{"compound": "(10-10)-oriented 4H-carborundum surface", "system": "10.7-Å-thick slab passivated with hydrogen", "method": "DFT-LDA", "electron affinity [eV]": 2.33}
{"compound": "Zr2S3Te", "space_group": "P3m1", "system": "neutral S vacancy (site 1 of 3), 24-atom cell", "method": "PBE+D3(BJ)", "average displacement of first-nearest-neighbor atoms away from the defect site [Å]": 0.259, "largest displacement of a host atom [Å]": 1.045}
{"compound": "trigonal MoNbS2Se2", "space_group": "P3m1", "system": "neutral Mo on the Nb site (Mo_Nb), 24-atom supercell, elemental reference states", "method": "PET-OMAD-S (machine-learned potential)", "remark": "doubtful: it includes the strain energy of another functional's geometry", "formation energy [eV]": 0.42}
{"compound": "ZrTiSi4", "space_group": "Amm2", "method": "MACE-MPA-0 (machine-learned potential)", "volume per atom [Å³ per atom]": 15.5}
{"compound": "rhombohedral ClINiO8", "space_group": "R3", "system": "atomically thin sheet, 2-layer stack", "method": "PBE0", "remark": "doubtful", "ionization potential (IP) [eV]": 10.46}
{"compound": "(100)-oriented orthorhombic HfO4Sn surface", "space_group": "Cmmm", "system": "16.9 Å thick film", "method": "HSE06@PBE", "electron affinity [eV]": 5.50}
{"compound": "YSc4In3N8", "space_group": "Pm", "method": "DFT (PBEsol)", "mean separation ⟨d⟩ between indium and its 6 closest neighbors [Å]": 2.325}
{"compound": "trigonal AlAs3In2", "space_group": "P3m1", "system": "As-site Si (Si_As) (site 5 of 6), site fraction 1/24", "method": "DFT (PBE)", "remark": "doubtful: the moment doesn't fit the electron count, so bands are partly filled on this k-mesh", "net spin magnetic moment per cell [μB]": 0.555, "maximum spin magnetic moment on a single atom [μB]": 0.072}
{"compound": "PtSeTe", "space_group": "P3m1", "system": "(11-20) surface, 9.8 Å film", "method": "DFT (PBE)", "mean distance to the closest neighbouring atom [Å]": 2.529, "slab thickness between the outermost nuclei [Å]": 8.050, "shortest nearest-neighbor distance [Å]": 2.434}
{"compound": "(001)-oriented B20 AlPt surface", "space_group": "P213", "system": "4.9 Å thick film", "method": "DFT (PBEsol)", "remark": "doubtful: it includes the strain energy of another functional's geometry", "surface energy [J/m²]": 1.81}
{"compound": "tetragonal GeSi", "space_group": "I-4m2", "method": "DFT (PBE)", "calculated minimum direct band gap [eV]": 0.563}
{"compound": "α-cristobalite SiO2", "space_group": "P41212", "system": "(001) surface, 6.9 Å film", "lab value": "SiO2 (amorphous): electron affinity 0.9 eV (300 K, approximate)", "method": "DFT-LDA", "electron affinity [eV]": 4.61}
{"compound": "(010)-oriented orthorhombic MnNb surface", "space_group": "Cmmm", "system": "13.4 Å thick film", "method": "DFT-LDA", "remark": "doubtful: it includes the strain energy of another functional's geometry", "surface energy [J/m²]": 2.55}
{"compound": "(10-10)-oriented trigonal As3Ga5InP3 surface", "space_group": "P31m", "system": "18.1 Å thick film", "method": "r2SCAN meta-GGA", "electron affinity [eV]": 3.87}
{"compound": "orthorhombic MoSi2Ti", "space_group": "Pmn21", "method": "r2SCAN meta-GGA", "remark": "doubtful: it includes the strain energy of another functional's geometry", "E_form [eV/atom]": -0.52}
{"compound": "(111)-oriented cubic elemental iron surface", "space_group": "Fm-3m", "system": "9.8 Å thick film", "lab value": "Fe (Im-3m): work function 4.81 eV ((111) face)", "method": "r2SCAN meta-GGA", "remark": "doubtful", "E_vac − EF [eV]": 5.23}
{"compound": "cubic CdCr6Ge", "space_group": "Pm-3", "system": "neutral Ge vacancy (V_Ge), 32-atom supercell, elemental reference states", "method": "DFT (PBEsol)", "formation energy [eV]": 3.53}
{"compound": "Ge3PbSe6Sn2", "system": "atomically thin sheet", "method": "DFT (PBE)", "E_form [eV/atom]": -0.29}
{"compound": "TiSiO4", "space_group": "Cmmm", "method": "rigid-ion Morse (force field)", "remark": "without LO-TO splitting", "highest phonon wavenumber at q = 0 (without LO–TO splitting) [cm^-1]": 953}
{"compound": "alpha-Ti", "space_group": "P63/mmc", "system": "V substituting for Ti, 1 in 36", "method": "DFT (PBEsol)", "energy of substitution [eV]": 0.54}
{"compound": "luzonite-type InGa3P4", "space_group": "P-43m", "method": "DFT-LDA", "remark": "doubtful: it includes the strain energy of another functional's geometry", "E_mix (ref. InP and GaP, both F-43m) [meV/atom]": 21.22}
{"compound": "(11-20)-oriented hexagonal close-packed platinum surface", "system": "9.7 Å thick film", "method": "DFT (PBE)", "remark": "doubtful", "electronic DOS in a window of about ±0.2 eV centered on the Fermi energy [states/eV per atom]": 1.662}
{"compound": "(110)-oriented tetragonal N2ScY surface", "space_group": "P4/mmm", "system": "4.7 Å thick film", "method": "PET-OMat-S (machine-learned potential)", "surface energy [J/m²]": 0.88}
{"compound": "(110)-oriented gallium monophosphide surface", "system": "15.6 Å thick film", "lab value": "ionisation energy 6.01 eV ((110) face)", "method": "r2SCAN meta-GGA", "ionization potential (IP) [eV]": 5.59}
{"compound": "YNbO4", "space_group": "P21", "method": "vdW-DF-C09", "hole effective mass (harmonic mean over directions) [m_0]": 1.723}
{"compound": "monoclinic GeSi7Sn2", "space_group": "Cm", "method": "r2SCAN meta-GGA", "mean separation ⟨d⟩ between germanium and its 4 closest neighbors [Å]": 2.426, "mean separation ⟨d⟩ between silicon and its 4 closest neighbors [Å]": 2.439}
{"compound": "monoclinic InN2Sc", "space_group": "Cm", "system": "N-site Ge (Ge_N) (site 2 of 6), site fraction 1/18", "method": "DFT-LDA", "remark": "doubtful: the moment doesn't fit the electron count, so bands are partly filled on this k-mesh", "net spin magnetic moment per cell [μB]": 0.607, "maximum spin magnetic moment on a single atom [μB]": 0.120}
{"compound": "tetragonal HfO8Zr3", "space_group": "I-42m", "system": "O-site N (N_O) (next to 1 Hf and 1 Zr), site fraction 1/16", "method": "r2SCAN meta-GGA", "maximum spin magnetic moment on a single atom [μB]": 0.500}
{"compound": "CdZn2O3", "space_group": "P3m1", "system": "neutral Cd vacancy, 24-atom cell", "method": "DFT (PBE)", "calculated maximum gap around the Fermi energy [eV]": 0.350, "calculated HOMO-LUMO gap [eV]": 0.000}
{"compound": "InGaAsP", "space_group": "I212121", "method": "DFT (PBEsol)", "volume per atom [Å³ per atom]": 23.9}
{"compound": "TiCo", "space_group": "Pm-3m", "system": "(110) surface, 16.6 Å film", "method": "DFT (PBEsol)", "remark": "doubtful", "magnetic moment per atom [μB/atom]": 0.17}
{"compound": "delta-tungsten mononitride", "space_group": "P-6m2", "system": "N-site C (C_N), site fraction 1/18", "method": "r2SCAN meta-GGA", "unit-cell parameter a [Å]": 2.867, "lattice parameter c [Å]": 2.883, "average distance from the dopant site to its 6 nearest neighbors [Å]": 2.179, "volumetric strain based on volume per atom [%]": 0.081}